Formula & Symmetry & Case & Functional & Remark & Result & expt. \\
\hline
monoclinic Sc$_{2}$B$_{2}$O$_{4}$SeS & Cm & - & DD-PBE0+SOC & - & theoretical smallest direct gap 3.525 eV & - \\
trigonal CrNiSe$_{2}$ & P$\bar{3}$1m & - & N12 & not the ground state & net magnetic moment 0.59 μB per atom & - \\
TlCu2InCl6 & R-3 & at 4 GPa & HSE06 & - & lowest optical phonon at the zone centre (negative if imaginary) 23.86 cm⁻¹ & - \\
cinnabar-type cadmium(II) telluride & - & ε_[1$\bar{1}$00] = -0.5%, uniaxial & PBEsol & - & lowest optical phonon at the zone centre (negative if imaginary) 15.07 cm⁻¹ & - \\
tetragonal Zn$_{2}$SbBr & P$\bar{4}$m2 & - & PBEsol & - & shear modulus (Hill average) 16.79 GPa; Young's modulus (Hill average) 43.34 GPa; elastic constant C11 78.51 GPa; elastic constant C12 19.45 GPa; elastic constant C13 26.28 GPa & - \\
Mo4ZrN4 & I4/m & - & PBEsol & without LO-TO splitting & highest zone-center phonon frequency 591 cm⁻¹ & - \\
wurtzite GaP & P63mc & at 1 GPa & r²SCAN & without LO-TO splitting & highest zone-center phonon frequency 380 cm⁻¹ & GaP (F-43m) at ambient pressure: highest zone-centre phonon = 366 cm⁻¹ (300 K, infrared reflectivity) \\
tetragonal CsK$_{3}$H$_{4}$ & I4/mmm & (001) in-plane biaxial strain of +2.4% & r²SCAN+D3(BJ) & - & energy relative to the unstrained cell 2.808 meV/atom; mean in-plane stress, positive in tension 0.711 GPa & - \\
HfZrGa & P63/mmc & - & PBEsol & - & bulk modulus 121 GPa & - \\
cubic NbW & Fd$\bar{3}$m & ε_[001] = -1%, uniaxial & WC & - & density of states within about 0.2 eV of the Fermi level 0.635 states/eV per atom; mean Fermi velocity 7.463 10⁵ m/s & - \\
LaIr2P2 & I4/mmm & at 6 GPa & vdW-DF2 & without LO-TO splitting & highest zone-center phonon frequency 371 cm⁻¹ & - \\
orthorhombic ZrVW & Imma & - & HSE06 & doubtful: it includes the strain energy of another functional's geometry & formation energy -0.05 eV per atom & - \\
rhombohedral Mg$_{2}$CdZn$_{2}$Se$_{5}$ & R3m & - & PBEsol & - & elastic Debye temperature 228.2 K & - \\
InPO2 & R-3m & - & optB86b-vdW & - & density of states within about 0.2 eV of the Fermi level 0.185 states/eV per atom; mean Fermi velocity 8.808 10⁵ m/s & - \\
tetragonal In$_{2}$Al & P4/mmm & - & SOGGA & - & density of states within about 0.2 eV of the Fermi level 0.435 states/eV per atom; Drude plasma energy (mean over directions) 9.647 eV; Drude plasma energy (in the basal plane) 9.423 eV; Drude plasma energy (along c) 10.08 eV; resistivity times mean free path, ρλ (mean over directions) 7.461 10⁻¹⁶ Ω m²; resistivity times mean free path, ρλ (in the basal plane) 7.742 10⁻¹⁶ Ω m² & - \\
BeMn4Se2Te3 & Cm & on the lattice of BeCd4Se2Te3 & r²SCAN+rVV10 & - & net magnetic moment 2.00 μB per atom & - \\